Simulation summary

Compound	Symmetry	System	Method	Remark	Result	lab value
Mg₂AsBr	R-3m	under biaxial strain of +1% in the (10-10) plane, other dimensions fixed	DFT-PBE	-	E_strain 1.312 meV atom⁻¹; half-trace of the in-plane stress tensor (compression negative) 0.932 GPa	-
PdAg₄Cd₂Zn	R-3m	-	MACE-MPA-0 (machine-learned potential)	without LO-TO splitting	ω_max(Γ) 147 1/cm	-
ordered Mg₀.₅Zn₀.₅O	P3m1	-	DFT-r2SCAN	doubtful: it includes the strain energy of another functional's geometry	total energy with respect to the P-4m2 structure -17.64 meV atom⁻¹	-
scandium nitride	P6₃/mmc	-	DFT-PBE	without LO-TO splitting	ω_max(Γ) 498 1/cm	ScN (Fm-3m): highest zone-centre phonon 340.7 cm⁻¹ (film, spectroscopic ellipsometry)
Fe₂Pt₃Ni₃	Pmm2	(001)-plane biaxial strain: +2.4%	DFT-PBE	-	atomic volume 14 Å³ per atom	-
ScTaFe4	P63mc	-	DFT-PBE	-	theoretical density 9.110 g/cm3; mean nearest-neighbour distance 2.558 Å; lattice constant a 4.884 Å; cell parameter along the c axis 7.930 Å; average Sc-site bond length (16 nearest neighbors) 2.888 Å	-
ordered Mg₀.₅Zn₀.₅S₀.₇₅Se₀.₂₅	Amm2	(100)-plane biaxial strain: +1%	PW91	-	calculated direct band gap 1.956 eV	-
rutile germanium dioxide	P4₂/mnm	(001)-plane biaxial strain: -1%	PET-OMat-S (machine-learned potential)	-	E_strain 1.947 meV atom⁻¹; half-trace of the in-plane stress tensor (compression negative) -3.277 GPa	-
ordered Si₀.₅Ge₀.₅	P6₃/mmc	-	DFT-PBEsol	-	theoretical density 4.714 g/cm3; mean nearest-neighbour distance 2.610 Å; lattice constant a 3.770 Å; cell parameter along the c axis 5.764 Å; minimum distance from Si to any other atom 2.610 Å	-
CoNi₂Cu₂	R-3m	(0001)-plane biaxial strain: -0.5%	DFT-PBEsol	-	magnetization M 0.5 μB per atom	-
KScHf₂O₆	Amm2	-	DFT-PBEsol	-	theoretical density 6.585 g/cm3; mean nearest-neighbour distance 2.081 Å; lattice constant a 8.130 Å; b 5.642 Å; cell parameter along the c axis 5.904 Å; average Sc-site bond length (11 nearest neighbors) 2.685 Å	-
CdZnSe2	P3m1	-	DFT-PBEsol	-	theoretical density 5.522 g/cm3; mean nearest-neighbour distance 2.493 Å; lattice constant a 4.129 Å; cell parameter along the c axis 6.839 Å; average Cd-site bond length (4 nearest neighbors) 2.606 Å	-
SnTeSe	Cm	-	DFT-PBE	-	N(E) within ~0.4 eV of E_F 0.392 states/eV per atom	-
selenium	P3₁21	sheared by +4.5% between the [11-20] and [1-100] axes	PET-OMat-S+D3(BJ) (machine-learned potential)	-	E_strain 1.875 meV atom⁻¹; shear stress 0.528 GPa	-
ordered Sn₀.₁Si₀.₄Ge₀.₅	Cm	uniaxially strained by +1.5% along [010]	DFT-PBEsol	-	first-shell Sn bond distance (max.) 2.626 Å	-
ordered In₀.₇₅Ga₀.₂₅Bi	P-43m	-	DFT (LDA)	-	E_form 0.1 eV/atom	-
Pb₂ZnBr₆	I4/mmm	-	DFT (LDA)	without LO-TO splitting	ω_max(Γ) 209 1/cm	-
RhMn	P4/mmm	-	DFT-PBEsol	not the ground state	N(E) within ~0.2 eV of E_F 1.008 states/eV per atom; ⟨v_F⟩ 4.923 10⁵ m/s; near-E_F spin polarization 24.29 %; largest atomic spin magnetic moment 1.299 Bohr magnetons	ordered moment 2.3 μB (tetragonal CuAu (L1_0) type, for Mn, 77 K, neutron diffraction)
TiO2(B)	C2/m	at 4 GPa	PET-OMat-S (machine-learned potential)	without LO-TO splitting	ω_max(Γ) 845 1/cm	TiO2 (C2/m): highest zone-centre phonon 857 cm⁻¹ (nanostructure, Raman spectroscopy)
ordered MgHf₀.₅Zr₀.₅O₃	P4/mmm	-	DFT-PBE	doubtful	m_h* (harmonic average over directions) 1.870 m0	-
BiSb₃Se₆	-	2D form	DFT-HSE06	doubtful: the cells may differ in a second way, such as a distortion that only some of them made, so their differences needn't come from the stated change	calculated bandgap 1.8 eV	-
Sn₅C₇Si₄	P3m1	-	DFT-PBEsol	-	calculated bandgap 0.0 eV	-
thortveitite-type magnesium pyroarsenate	-	(010)-plane biaxial strain: -1.5%	PET-OMat-S (machine-learned potential)	without LO-TO splitting	ω_max(Γ) 964 1/cm	unstrained Mg2As2O7 (C2/m): highest zone-centre phonon 1006 cm⁻¹ (powder, highest infrared absorption maximum)
ordered PtGe₀.₅Si₀.₅	Pmc2₁	(001)-plane biaxial strain: +1.5%	DFT-PBEsol	-	N(E) within ~0.2 eV of E_F 0.264 states/eV per atom	-